When Nb4MoSi3C8 (P3m1) (under biaxial strain of +0.8% in the (0001) plane) is calculated with HSE06 hybrid DFT, the computed energy gap is 0.00 eV.

When C12H4At4Se2S4 (P-1) is calculated with MS1, the computed energy gap is 0.00 eV.

We ran PBE0 on Sr2LuSbO6 (C2/m) and found that its computed energy gap is 6.17 eV.

As measured, InGa3N4 (alloy, P63mc) has a band gap of 2.55 eV (film, 105 nm, 295 K, optical transmission). We ran DFT-LDA on InGa3N4 (R3m) and found that its computed energy gap is 0.68 eV.

When CuHg2GaSe3S (Cm) (67% unlike-species pairs, Cm ordering) is calculated with HSE06 hybrid DFT, the computed energy gap is 0.60 eV.

When Ti3Pt4Bi4 (I-42m) (under biaxial strain of +2% in the (100) plane) is calculated with HSE06 hybrid DFT, the computed energy gap is 0.73 eV.

When Ge2HfSiO8 (Pmmm) is calculated with r2SCAN meta-GGA (remark: doubtful: two programs disagree under PBEsol), the computed energy gap is 2.37 eV.

When GaAs0.75Sb0.25 (alloy, F-43m) is measured, the band gap is 1.08 eV (film, 300 K, photoemission). We ran r2SCAN meta-GGA on Ga4SbAs3 (Cm) (+1.5% axial strain in the [001] direction) (remark: doubtful: the gap is so narrow that the bands may be crossed or inverted) and found that its computed energy gap is 0.07 eV.

In the lab, unstrained GaAs (zincblende, F-43m) shows a band gap of 1.42 eV (298 K). We ran MN15 on wurtzite GaAs (P63mc) (under biaxial strain of -3% in the (11-20) plane) and found that its computed energy gap is 2.46 eV.

When Cu4O3 (I41/amd) is measured, the band gap is 1.34 eV (film, UV-visible transmission). We ran HSE06 hybrid DFT on paramelaconite (Cu4O3) (-2.4% biaxial strain parallel to (110), zero out-of-plane strain) (remark: doubtful) and found that its computed energy gap is 1.89 eV.

When C3HClTe3 (P21/c) (P = 4 GPa) is calculated with HSEsol+SOC, the computed energy gap is 1.07 eV.

We ran HISS on CoCu8 (I4/mmm) and found that its computed energy gap is 0.00 eV.

When LaY4Cd5 (P4/mmm) is calculated with r2SCAN meta-GGA, the computed energy gap is 0.00 eV.

We ran HSE06 hybrid DFT on Mo2TiSe3Te3 (Cm) (fixed Hf2TiSe3Te3 cell) and found that its computed energy gap is 0.00 eV.

When SiSb4Te7 (P-3m1) (under biaxial strain of -1.2% in the (0001) plane) is calculated with HSE06 hybrid DFT, the computed energy gap is 0.48 eV.

When LaCuAl (P-6m2) is calculated with HSE06 hybrid DFT, the computed energy gap is 0.00 eV.